Computed values

According to r2SCAN, B20 manganese monosilicide (P213) has a total magnetic moment per atom of 1.0 μ_B/atom. As measured, it has a saturation moment per atom of 0.2 μB (cubic B20, single crystal, SQUID magnetometry).
According to PBE+U, AgCu3V2F12 (Cmmm) has a total magnetic moment per atom of 0.1 μ_B/atom.